1. BaPbZrNbO6 in I4/mmm, no. 139: MACE-MPA-0 (machine-learned potential) formation energy -2.7 eV per atom
2. alpha-germanium monosulfide, isolated sheet, thickness of 2 layers: rev-vdW-DF2 conduction band minimum below the vacuum level 3.7 eV [observed: GeS (Pnma): electron affinity = 4.11 eV (photoemission ionisation energy minus band gap)]
3. TaNbC2 in P-6m2, no. 187, Nb-site W, 1 out of 8: optB88-vdW DOS within ~0.4 eV of EF 0.404 states/eV per atom
4. MoRu3 in P6_3/mmc, no. 194: DFT (PBEsol) DOS within ~0.2 eV of EF 0.929 states/eV per atom
5. nickel diselenide in Pa-3, no. 205, neutral Ni antisite on the Se site, supercell of 24 atoms: DFT (PBEsol) DOS within ~0.4 eV of EF 0.690 states/eV per atom
6. WIrO4 in P2_1/c, no. 14, (001) facet, 10.4-Å-thick slab: r2SCAN meta-GGA electron work function 5.3 eV
7. platinum digermanide in Pnnm, no. 58, Ge-site Ga, biaxial ε∥ = +1% on (100), 25% Ga: DFT (PBE) DOS within ~0.4 eV of EF 0.450 states/eV per atom
8. rock-salt zinc oxide, (001) facet, 14.9-Å-thick slab: DFT (PBEsol) conduction band minimum below the vacuum level 4.4 eV [observed: ZnO (wurtzite, P63mc): electron affinity = 4.35 eV]
9. WMo2 in Fmmm, no. 69, (001) facet, 13.3-Å-thick slab: WC (remark: doubtful: it includes the strain energy of another functional's geometry) surface energy σ 3.1 J/m^2
10. cubic strontium fluoride, neutral H interstitial defect, supercell of 24 atoms: r2SCAN meta-GGA net magnetic moment of the simulation cell (spin only) 1 μB, maximum spin magnetic moment on a single atom 0.376 μB
11. HfTa2C3 in I4/mmm, no. 139, (001) facet, 13.5-Å-thick slab: DFT (PBEsol) electron work function 3.7 eV
12. platinum disulfide in P-3m1, no. 164, isolated sheet, thickness of 3 layers: DFT-LDA conduction band minimum below the vacuum level 5.0 eV
13. R8 germanium, (11-20) facet, H-passivated thin film, t = 7.5 Å: DFT (PBE) γ (relative to bulk and molecular H2) 0.463 J/m^2
14. TaSiC2 in P3m1, neutral C vacancy (site 6 of 6), 36-atom cell: DFT (PBE) mean radial shift ⟨Δr⟩ of the defect's first neighbours (negative if inward) 0.022 Å, maximum host-atom displacement 0.586 Å
15. ScAl2BiO6 in R3, no. 146: DFT (PBEsol) mass density 6.461 g/cc, avg. NN distance rNN 1.955 Å, unit cell dimension a 5.224 Å, c-axis length 13.18 Å, average distance between Sc and its 6 nearest neighbours 2.157 Å, average distance between Al and its 6 nearest neighbours 1.923 Å
16. HZO in Pc, no. 7: BLYP theoretical direct gap Eg,dir 4.259 eV
17. ReTcO6 in P4/mmm, no. 123, neutral Re antisite on the Tc site, supercell of 32 atoms: DFT (PBE) DOS within ~0.4 eV of EF 0.257 states/eV per atom
18. SnSiC2 in P3m1, no. 156, (11-20) facet, 6.7-Å-thick slab: DFT (PBEsol) conduction band minimum below the vacuum level 4.3 eV
19. titanium orthosilicate in Cmmm, no. 65, (010) facet, 12.7-Å-thick slab: DFT (PBEsol) conduction band minimum below the vacuum level 6.6 eV
20. lanthanum dicarbide in Fmmm, no. 69: SevenNet-0 (machine-learned potential) atomic volume 17 Å³ per atom [observed: LaC2 (I4/mmm): volume = 16.95 Å³/atom (diffraction)]
21. RuFe2 in Fmmm, no. 69: PET-OMat-S (machine-learned potential) (remark: without LO-TO splitting) ω_max(Γ) 281 cm-1
22. CaAg in Cmcm, no. 63, neutral missing Ag atom, 24-atom supercell, Ag-rich conditions: PET-MAD-S 1.6 (machine-learned potential) formation energy E_f 0.7 eV
23. Ba2SrHfTi2O9 in P3m1: DFT (PBEsol) theoretical largest eigenvalue gap in the neighborhood of the Fermi level 2.090 eV, theoretical gap between the highest occupied and lowest unoccupied levels 2.090 eV
24. Ta2W2O11 in R-3m, no. 166: r2SCAN meta-GGA (remark: doubtful: it includes the strain energy of another functional's geometry) formation energy -2.6 eV per atom